Calculated properties

TlIrTeO6 (Imma) | DFT-HSE06 | calculated band gap: 1.33 eV
Mg₃Zr₂Ga₃ (Pmmm, orthorhombic) | DFT-r2SCAN | nearest neighbours (Zr–Ga): 2.88 Å | nearest neighbours (Mg–Ga): 2.93 Å | nearest neighbours (Mg–Mg): 2.93 Å
RbAs₄O₆I (P6/mmm, hexagonal) | r2SCAN+rVV10 | volume: 18.6 Å³/atom
CaGe₃Se₄ (Pm, monoclinic) | r2SCAN+rVV10 | electron density of states mass: 1.4 m_e | effective density of conduction states at 300 K: 4.1e+19 per cm³ | distance to the next conduction band: 0.06 eV | hole mass: 0.21 m_e | hole density of states mass: 0.20 m_e | effective density of valence states at 300 K: 2.2e+18 per cm³
C₁₄H₁₂O₂Se (C2/c, monoclinic) | r2SCAN+rVV10 shifted to the HSE06 gap | refractive index at long wavelengths: 1.82 | electronic permittivity: 3.33 | refractive index at 589 nm: 1.87 | birefringence at long wavelengths: 0.238 | birefringence at 589 nm: 0.263 | Abbe number: 26
BaYAgS₃ (C2/m, monoclinic) | r2SCAN+rVV10 | energy above hull: 17 meV/atom | cohesive energy: 5.07 eV/atom | density: 4.88 g/cm³
L21 SmAu₂In | DFT-r2SCAN | volume: 21.7 Å³/atom; vs expt.: volume 21.19 Å³/atom (diffraction)
Hg₂GeS₄ (I-42m, tetragonal) | r2SCAN+rVV10 | energy above hull: 15 meV/atom | cohesive energy: 2.84 eV/atom | density: 5.78 g/cm³ | formation energy with spin-orbit coupling: -0.302 eV/atom
CuHPO₃·2H₂O (P2₁2₁2₁, orthorhombic) | r2SCAN shifted to the HSE06 gap | onset of direct absorption at 1 per μm: 4.56 eV | calculated onset above band gap: 0.17 eV | onset of direct absorption at 10 per μm: 4.89 eV | direct absorption at 589 nm: 0.00 per μm | efficiency of an ideal solar cell 0.5 μm thick by direct absorption: 0.0 %
Ba₃ScSb₃ (P2₁/c, monoclinic) | r2SCAN+rVV10 shifted to the HSE06 gap | calculated onset above band gap: 0.05 eV | onset of direct absorption at 10 per μm: 1.76 eV | direct absorption at 589 nm: 16 per μm | efficiency of an ideal solar cell 0.5 μm thick by direct absorption: 28.9 %
K₃NpO₂F₅ (I4₁/a, tetragonal) | DFT-r2SCAN | volume: 16.9 Å³/atom; vs expt.: volume 17.12 Å³/atom (diffraction)
Sc₂MgPd₄Al (P4/mmm, tetragonal) | DFT-r2SCAN | mean Bader charge (Sc): 1.64 e | mean Bader charge (Mg): 1.56 e | mean Bader charge (Pd): -1.53 e | mean Bader charge (Al): 1.29 e
Co₂C (dicobalt carbide) (Pnnm, orthorhombic) | DFT-r2SCAN | interband ε2 (3 eV): 18 | interband ε2 (5 eV): 8.3
LaCoZn₂ (Cmcm, orthorhombic) | DFT-r2SCAN | largest spin moment within a sphere: 1.09 μB
K₂MnH₅ (P4/mmm, tetragonal) | DFT-r2SCAN | electron density of states mass: 2.1 m_e | effective density of conduction states at 300 K: 7.9e+19 per cm³ | distance to the next conduction band of its spin: 0.16 eV | hole mass: 0.90 m_e | hole density of states mass: 6.1 m_e | effective density of valence states at 300 K: 3.8e+20 per cm³
beta-iron monoboride | DFT-r2SCAN | unscreened plasma energy of free electrons: 3.16 eV | plasmonic quality −ε1/ε2 at 633 nm: 0.00 | sunlight absorbed by an opaque piece: 43 % | daylight through a 10 nm film: 23 % | mean interband ε2 from 800 to 2500 nm: 41